Calculated properties

Calculations on triclinic TaTe2Cl6 in P-1, triclinic with G₀W₀@r2SCAN (with r2SCAN's spin-orbit coupling added) yield a calculated least direct gap by G0W0 with spin-orbit coupling of 1.86 eV and a calculated excess of the least direct gap over the band gap by G0W0 with spin-orbit coupling of 0.00 eV.
Calculations on CsCl-type RbI in Pm-3m with HSE06 yield a calculated least direct gap of 4.83 eV. When RbI (Fm-3m) is measured, the band gap is 5.8 eV.
With r2SCAN0, we obtain for monoclinic Er6AuAl5O18 in P21, monoclinic (ISPIN = 1) a density of 8.66 g/cm³.
Calculations on orthorhombic Ta28HgTe4Se4 in Cmcm, orthorhombic with r2SCAN+rVV10 yield a density of 13.76 g/cm³, an energy above competing phases of 3 meV/atom, a cohesive energy of 7.16 eV/atom and a states at Fermi level of 0.63 per eV per atom.